Within r2SCAN, Ti2AuAg3 (P4mm) is found to have a magnetization M of 0.2 μ_B/atom. Within PBEsol, triclinic GaSbSSe$_3$ (P1, #1) (remark: without LO-TO splitting) is found to have a highest Γ-point phonon frequency of 338 cm-1. Within mTASK, tetragonal ordered Mg$_{0.5}$Zn$_{0.5}$O (P4/mmm, #123) is found to have a calculated direct gap E$_g$,dir of 4.711 eV. In the lab, Mg0.5Zn0.5O (alloy, P63mc) shows a band gap of 4.5 eV (film). Within HSE06, orthorhombic CdGdPtGe$_2$ (F222, #22) is found to have a density of electronic states g(E) within roughly 0.4 eV on either side of the Fermi level of 0.193 states/eV per atom, a spin polarisation near the Fermi level of -4.05 % and a highest spin moment of any atom of 7.144 Bohr magnetons. cubic ordered Hf$_{0.5}$Zr$_{0.5}$Al$_2$ (F$\bar{4}$3m, #216) was studied in PBEsol, where its unscreened plasma energy averaged over polarisation directions equals 1.658 eV, its mean ρ$_0$ × λ over crystal directions equals 57.36 10⁻¹⁶ Ω m², its polycrystalline Poisson's ratio ν (Hill average) equals 0.180, its v$_L$ (polycrystal) equals 6.460 km s⁻¹, its polycrystalline shear wave velocity equals 4.034 km s⁻¹ and its Debye characteristic temperature from elastic data equals 513.2 K. Within PBEsol, Sn2PbSi (P-6m2) (-1% uniaxial strain along [0001]) (remark: without LO-TO splitting) is found to have a highest Γ-point phonon frequency of 406 cm-1. β-Lu$_2$Si$_2$O$_7$ was studied in PBEsol, where its volume per atom equals 13 Å3/atom. When Lu2Si2O7 (C2/m) is measured, the volume is 12.51 Å³/atom (293 K, diffraction). Si2C3 (I-4m2) (at 5 GPa) was studied in r2SCAN (remark: without LO-TO splitting), where its highest Γ-point phonon frequency equals 1049 cm-1. orthorhombic LiZrNO (Pmmn, #59) (lattice fixed to that of LiTiNO) was studied in DD-PBE0 (remark: doubtful: a control may not isolate what it is meant to, or may not be quite as described), where its calculated energy gap equals 1.8 eV. Within PET-OMat-S (machine-learned potential), cubic LiScAuIn (F$\bar{4}$3m, #216) is found to have an enthalpy of formation of -0.6 eV/atom. LaSnN2I (P21/m) (at 2 GPa) was studied in r2SCANh, where its calculated direct gap E$_g$,dir equals 2.492 eV. Within HSE06, monoclinic ordered WNbS$_2$Te$_{1.5}$Se$_{0.5}$ (Pm, #6) (remark: doubtful: it includes the strain energy of another functional's geometry) is found to have an enthalpy of formation of -0.7 eV/atom. monoclinic Mg$_2$ZnI$_6$ (C2/m, #12) was studied in LDA, where its volume per atom equals 32 Å3/atom. Within r2SCAN+rVV10, tetragonal WCo$_2$Cu (I4/mmm, #139) is found to have a density of electronic states g(E) within roughly 0.2 eV on either side of the Fermi level of 0.514 states/eV per atom and an average electron speed at the Fermi level of 4.186 10⁵ m/s. Within PBEsol, trigonal Ga$_3$B$_3$As$_4$Sb$_2$ (P3m1, #156) is found to have a bulk modulus B$_0$ of 82 GPa. Within HSE06, orthorhombic YGaTe$_2$ (Amm2, #38) is found to have an enthalpy of formation of -1.1 eV/atom. 2H-WS2 (P63/mmc) was studied in r2SCAN+D3(BJ), where its lowest Γ-point phonon frequency excluding acoustic modes (imaginary reported as negative) equals 25.99 cm-1, its average κ$_L$ at 300 K equals 136.5 W/mK, its in-plane (⊥ c) lattice thermal conductivity at 300 K equals 203.2 W/mK, its c-axis phonon thermal conductivity κ$_{ph}$ at T = 300 K equals 3.336 W/mK and its mean κ$_{lat}$ of the monoisotopic crystal at T = 300 K equals 191.0 W/mK. In the lab, it shows a thermal conductivity of 53 W/(m K) (bilayer), a thermal conductivity of 124 W/(m K) (in the basal plane, 295 K) and a thermal conductivity of 2.9 W/(m K) (along c, 295 K, frequency-domain thermoreflectance). tetragonal ZrRh$_2$Ga (I4/mmm, #139) was studied in vdW-DF-C09, where its calculated energy gap equals 0.0 eV. orthorhombic ordered Si$_{0.5}$Sn$_{0.5}$O$_2$ (Cmmm, #65) was studied in HISS, where its calculated energy gap equals 5.4 eV. Within HSE06, rhombohedral ordered Mg$_{0.6}$Zn$_{0.4}$S (R$\bar{3}$m, #166) is found to have a calculated energy gap of 2.5 eV. ε-Bi$_2$O$_3$ was studied in PBEsol, where its volume per atom equals 18 Å3/atom. When it is measured, the volume is 17.62 Å³/atom (293 K, diffraction). Within PBEsol, orthorhombic Ba$_2$MgAs$_2$ (Cmc2$_1$, #36) is found to have an orientationally averaged effective hole mass (harmonic average) of 0.378 mₑ. Within PBEsol, trigonal InGa$_5$As$_5$Sb (P3m1, #156) is found to have a Hill-averaged shear modulus G$_H$ of 34.38 GPa, a Young's modulus (Voigt–Reuss–Hill average) of 87.03 GPa, an elastic modulus C$_{11}$ of 109.6 GPa, an elastic modulus C$_{12}$ of 42.41 GPa, an elastic modulus C$_{13}$ of 29.40 GPa and an elastic modulus C$_{33}$ of 135.7 GPa. tetragonal CoPt$_2$Ni$_2$ (I4mm, #107) was studied in PBEsol, where its elastic modulus C$_{13}$ equals 201.5 GPa, its elastic modulus C$_{33}$ equals 306.1 GPa, its elastic modulus C$_{44}$ equals 141.0 GPa, its highest spin moment of any atom equals 1.871 Bohr magnetons, its polycrystalline Poisson's ratio ν (Hill average) equals 0.311 and its v$_L$ (polycrystal) equals 5.087 km s⁻¹.